At the HSEsol level, TaNb2Mn3 in P4/mmm (remark: without LO-TO splitting) shows a highest-frequency Γ mode without LO–TO splitting of 337 cm^-1.
At the PET-OMat-S (machine-learned potential) level, AlMo₅W₂ in I4/mmm, No. 139 shows a bulk elastic modulus of 232 GPa.
According to HSE06+BSE, HLuS in P-6m2, No. 187 (same cell size and shape as YSH) has a refractive index at 589 nm including excitonic effects of 3.047.
According to PBE0, Ge₃Si₆Sn in I-4m2, No. 119 (ε_[110] = -1%, uniaxial) has a computed Eg of 1.45 eV.
At the PBEsol level, CdF₆Ru in R-3, No. 148 shows a DOS near EF (about ±0.2 eV) of 0.845 states/eV per atom, a spin polarisation in the vicinity of the Fermi level of -100 %, a modulus of rigidity (Hill average) of 13.47 GPa, a Hill-averaged Young's modulus of 33.40 GPa, an elastic stiffness c11 of 32.59 GPa and an elastic stiffness c12 of 5.37 GPa.
According to GW (G0W0 from HSE06), Zn3CdO2S2 in C2 (+3% biaxial strain in the (001) plane) has a computed min. direct gap of 2.432 eV.
According to r2SCAN, La₂SbTe in C2/m, No. 12 has a DOS near EF (about ±0.4 eV) of 0.477 states/eV per atom and an ω_max(Γ) of the simulation cell of 145.2 cm^-1.
According to r2SCAN+SOC, Ti4Si3Ge in Cm (remark: doubtful: it includes the strain energy of another functional's geometry) has an alloy formation enthalpy from the Cmcm parent compounds TiSi and TiGe of 8.321 meV atom⁻¹.
At the PBEsol level, MgO₄Se in I-4, No. 82 shows a bulk elastic modulus of 12 GPa.
As measured, unstrained NNb (P63/mmc) has a volume of 10.55 Å³/atom (diffraction). According to LDA, anti-NiAs-type NNb (ε_[1-100] = -1.5%, uniaxial) has a volume per atom of 10.4 A^3/atom.
In experiments on unstrained GeO2 (P42/mnm), the volume is 9.20 Å³/atom (diffraction). At the rigid-ion Morse (force field) level, rutile GeO₂ in P4₂/mnm, No. 136 (ε_[110] = +1.6%, uniaxial) shows a volume per atom of 9.5 A^3/atom.
According to PBEsol0, IrNaTe₂ in R3m, No. 160 has a computed Eg of 1.61 eV.
According to AFQMC, LiAuMoO4 in I-4 has an atomisation energy per atom of 4.710 eV atom⁻¹.
At the MACE-MPA-0 (machine-learned potential) level, MgLaPd2 in R-3m shows an E_form of -0.77 eV atom⁻¹.
At the HSE06 level, Sn2PbSiO8 in Imm2 (on the lattice of Sn2GeSiO8) shows a computed min. direct gap of 3.320 eV.
At the PET-OMAD-S (machine-learned potential) level, Ba4Ca4GaSn3 in P1 shows a volume per atom of 36.5 A^3/atom.